Simulation summary

Compound, Symmetry, Case, Method, Result, expt.
VS4, "Cccm, No. 66", -, r2SCAN, largest atomic moment 1.02 μB; magnetisation 0.00 T; lead of parallel spins over the best other order -152.1 meV per magnetic atom, -
CaRh2Si2, "I4/mmm, No. 139", -, r2SCAN, energy of formation -1.0 eV per atom, -
KVO2F, "Pmm2, No. 25", -, r2SCAN, volume 14 Å³ per atom, -
Lu3SbF12, "R3, No. 146", -, HSE06, computed least direct gap 6.81 eV, -
Dy4MgBi5, "R-3m, No. 166", -, r2SCAN, volume 31 Å³ per atom, -
Tl4CaBr6, P4/mnc, -, r2SCAN+rVV10, density 6.35 g/cm³; energy above competing phases 11 meV/atom; cohesive energy 3.19 eV/atom, -
Ag3IrO4, P-1, -, r2SCAN, net moment 0.0 μB per atom, -
SnI2, P-3m1, -, r2SCAN+rVV10, net moment 0.0 μB per atom, -
Cs2KLaF6, "Fm-3m, No. 225", -, HSE06, computed least direct gap 8.15 eV, -
CoPa2O6, "Immm, No. 71", -, r2SCAN+U, largest atomic moment 2.71 μB; magnetisation 0.00 T; lead of parallel spins over the best other order -2 meV per magnetic atom, -
VO, "R3m, No. 160", "double counting: following, kelvin: 600", "PBEsol+DMFT at 600 K, paramagnetic", paramagnet's gap by DMFT 2.1 eV; paramagnet's largest lasting local moment along one axis by DMFT 2.9 μB; largest instantaneous local moment along one axis by DMFT 2.95 μB, -
LiCaVO4, "I212121, No. 24", -, r2SCAN, energy above competing phases 24 meV/atom, -
ordered Hg0.75Cd0.25O, "C2/m, No. 12", -, r2SCAN+rVV10, density 10.31 g/cm³; energy above competing phases 27 meV/atom; cohesive energy 2.51 eV/atom, -
Ba2LaAl2NbO9, "P-3m1, No. 164", -, HSE06, computed band gap 4.3 eV, -
CsMnSb, "P4/nmm, No. 129", -, r2SCAN, energy of formation -0.5 eV per atom, -
KNaCdO2, "C2/c, No. 15", -, HSE06, computed band gap 2.5 eV, -
Sr2CrRuO6, "P4/mcc, No. 124", -, r2SCAN+U, energy of formation -2.4 eV per atom, -
Hf2Zr3SnSb3, "Cmcm, No. 63", -, r2SCAN, volume 22 Å³ per atom, -
CsAuBr4, "P21/c, No. 14", -, r2SCAN+rVV10, net moment 0.0 μB per atom, -
MnN2O2Cl4, "C2/m, No. 12", -, r2SCAN+rVV10, net moment 0.6 μB per atom, -
LiFePO4, "Cmcm, No. 63", -, r2SCAN+U+rVV10, largest atomic moment 3.45 μB; magnetisation 0.00 T; lead of parallel spins over the best other order -5 meV per magnetic atom, "LiFePO4 (olivine, Pnma): ordered moment 3.8 μB (for Fe, neutron diffraction); LiFePO4 (orthorhombic olivine, Pnma): saturation moment per atom 0.6286 μB (single crystal, in a saturating field, 5 K, pulsed-field magnetization)"
perovskite KCuF3, I4/mcm, -, r2SCAN, volume 13 Å³ per atom, volume 13.49 Å³/atom (diffraction)
SbPCl10, "P4/n, No. 85", -, r2SCAN+D4, density 2.48 g/cm³; energy above competing phases 6 meV/atom, -
BiAu3I4Br2, "P-1, No. 2", -, HSE06, computed least direct gap 1.67 eV, -